DFT results

- PbSn2Fe2V (Cmmm, #65): PET-OMat-S (machine-learned potential) bulk modulus 84 GPa
- CsFrH2O2 (Cm, #8): HSE06 bulk modulus 11 GPa
- Cu2SnBr6 (R-3): PET-OMAD-S+D3(BJ) (machine-learned potential) bulk modulus 25 GPa
- Cu2Co (Fm-3m, #225): MACE-MPA-0 (machine-learned potential) bulk modulus 88 GPa
- AlScGaN2P (Cm, #8): PET-OMAD-S (machine-learned potential) bulk modulus 120 GPa
- RhMnP (Pnma, #62): PET-OMat-S (machine-learned potential) bulk modulus 171 GPa [lab value: RhMnP (P-62m): bulk modulus 213.5 GPa (high-pressure X-ray diffraction)]
- Ti5NbC2 (Pm): PET-MAD-S 1.6 (machine-learned potential) bulk modulus 147 GPa
- Co3Ir6Sc2Zr (C2/m, #12): r²SCAN bulk modulus 209 GPa
- Zr2ScMg (Pmm2, #25): PBEsol bulk modulus 66 GPa
- YScAsTe (Cm): MACE-MPA-0 (machine-learned potential) bulk modulus 67 GPa
- In5NiCo4 (P4/mmm, #123): MACE-MPA-0 (machine-learned potential) bulk modulus 124 GPa
- Ni2Pt5Co2Fe (P4/mmm, #123): EAM (force field) bulk modulus 222 GPa
- GaAu2Mg3Ca2 (Cm, #8): SevenNet-0 (machine-learned potential) bulk modulus 47 GPa
- Y2Pt2Sn (P4/mbm): MACE-MPA-0 (machine-learned potential) bulk modulus 97 GPa
- NiCu3Al (R3m): PBEsol bulk modulus 157 GPa
- CaIrGa4 (Pmma): PBEsol bulk modulus 89 GPa
- Al2Cu3CoTi2 (Pm, #6): HSE06 bulk modulus 137 GPa
- Al7Nb2Ta4 (R3m, #160): SevenNet-l3i5 (machine-learned potential) bulk modulus 160 GPa
- Pb3Cu2MnSc3 (Amm2, #38): PET-OMat-S (machine-learned potential) bulk modulus 75 GPa
- FeCo4Ni (P3m1): PBEsol bulk modulus 217 GPa
- V4C2PS (P-6m2): PET-OMAD-S (machine-learned potential) bulk modulus 212 GPa
- Cu5Ni2Co3 (P3m1, #156): PET-OMat-S (machine-learned potential) bulk modulus 167 GPa
- ZnCaBa (I4mm, #107): PBEsol bulk modulus 20 GPa
- ZnRh2Ta (I4/mmm, #139): PBEsol bulk modulus 242 GPa
- Mg2AgInS4 (I-42m): PET-OMat-S (machine-learned potential) bulk modulus 53 GPa
- Ti4C3S (P6_3/mmc, #194): SevenNet-l3i5 (machine-learned potential) bulk modulus 209 GPa
- Co2NbB2 (Cmc2_1, #36): SevenNet-l3i5 (machine-learned potential) bulk modulus 270 GPa
- GaHf2N (P6_3/mmc, #194): PET-MAD-S 1.6 (machine-learned potential) bulk modulus 152 GPa
- K2Mg2AsBi (P4mm, #99): PBEsol bulk modulus 24 GPa
- Na2CdBrCl3 (Amm2): PBEsol bulk modulus 18 GPa
- Pt2La8Se2TeS3 (C2/m, #12): PET-MAD-S 1.6 (machine-learned potential) bulk modulus 69 GPa
- Al6IrSi2 (P-62m, #189): PET-OMat-S (machine-learned potential) bulk modulus 96 GPa